Computed values

Mn2LaSi2 (space group I4/mmm, #139) / PET-OMat-S (machine-learned potential) / cell volume per atom 17.1 Å³/atom; vs experiment: volume = 17.96 Å³/atom (diffraction)
SrSbSe2F (space group P4/nmm) / PET-MAD-S 1.6+D3(BJ) (machine-learned potential) / cell volume per atom 23.9 Å³/atom
Y4As2S3 (space group P-6m2) / SevenNet-l3i5 (machine-learned potential) / cell volume per atom 25.7 Å³/atom
SnPbSeTe (space group R3m, #160) / PBEsol / cell volume per atom 29.5 Å³/atom
W3Mo2 (space group Fmmm) / PBEsol / cell volume per atom 15.5 Å³/atom
PbZrSe3 (space group Cm) / rev-vdW-DF2 / cell volume per atom 27.2 Å³/atom
willemite-II trisilicon tetranitride / PBEsol / cell volume per atom 9.6 Å³/atom; vs experiment: Si3N4 (P63/m): volume = 10.39 Å³/atom (150 K, diffraction)
NbTiSr2O6 (space group I4/m, #87) / PBE / cell volume per atom 12.9 Å³/atom
rock-salt lead monotelluride / PBEsol / cell volume per atom 33.4 Å³/atom; vs experiment: volume = 33.90 Å³/atom (diffraction)
rock-salt TaC (space group Fm-3m) / r²SCAN+SOC / cell volume per atom 11.1 Å³/atom; vs experiment: volume = 11.04 Å³/atom (diffraction)
Ti2SrPbO6 (space group P4/mmm, #123) / r2SCAN / cell volume per atom 12.1 Å³/atom
In2Sc6CN (space group Fm-3m, #225) / r2SCAN / cell volume per atom 18.2 Å³/atom
ordered InP0.8Sb0.2 (space group R3m, #160) / PET-OMAD-S+D3(BJ) (machine-learned potential) / cell volume per atom 26.2 Å³/atom
Bi4TeS3Se2 (space group P2/m, #10) / PBE+D3(BJ) / cell volume per atom 27.7 Å³/atom
Pb2ZrTiO6 (space group I4mm) / LDA / cell volume per atom 12.9 Å³/atom
HfZrVRe3 (space group P63mc) / PBE / cell volume per atom 17.2 Å³/atom
MoW2GeSi5 (space group Cm, #8) / PET-OMat-S (machine-learned potential) / cell volume per atom 13.9 Å³/atom
Ni2Fe3 (space group Immm, #71) / MEAM (force field) (remark: doubtful: it relaxed to a cell whose proportions differ from the given one's by over 8%) / cell volume per atom 11.6 Å³/atom
Al2NP (space group Pmc21) / r2SCAN / cell volume per atom 14.7 Å³/atom
Sn2Ge3Si7 (space group Cm, #8) / SevenNet-l3i5 (machine-learned potential) / cell volume per atom 23.4 Å³/atom
Ge3Si (space group R-3m) / PET-OMAD-S (machine-learned potential) / cell volume per atom 22.0 Å³/atom
GeS2O6 (space group P21/c) / PBE / cell volume per atom 13.7 Å³/atom
spinel zinc thioindate / PET-OMAD-S (machine-learned potential) / cell volume per atom 21.2 Å³/atom; vs experiment: volume = 21.21 Å³/atom (diffraction)
Ga2Al3InN6 (space group Cm, #8) / PBEsol / cell volume per atom 11.5 Å³/atom
GaCsS2-mC16 / r2SCAN / cell volume per atom 31.5 Å³/atom; vs experiment: volume = 30.83 Å³/atom (diffraction)
PbSnC2Si12 (space group R3m, #160) / PBE / cell volume per atom 19.3 Å³/atom
In3La (space group Pm-3m, #221) / PBEsol / cell volume per atom 26.0 Å³/atom
cobalt titanium trioxide (space group R-3, #148) / rigid-ion Morse (force field) / cell volume per atom 10.6 Å³/atom; vs experiment: volume = 10.27 Å³/atom (diffraction)
alpha-elemental tin / SevenNet-0 (machine-learned potential) / cell volume per atom 36.6 Å³/atom; vs experiment: volume = 34.19 Å³/atom (diffraction)
ordered PdGe0.25Si0.75 (space group Pm, #6) / PBEsol / cell volume per atom 14.9 Å³/atom
AlInSc4BN7 (space group Cm, #8) / PBE / cell volume per atom 11.2 Å³/atom
K4SbP2 (space group Cmcm, #63) / PBE+D3(BJ) / cell volume per atom 32.0 Å³/atom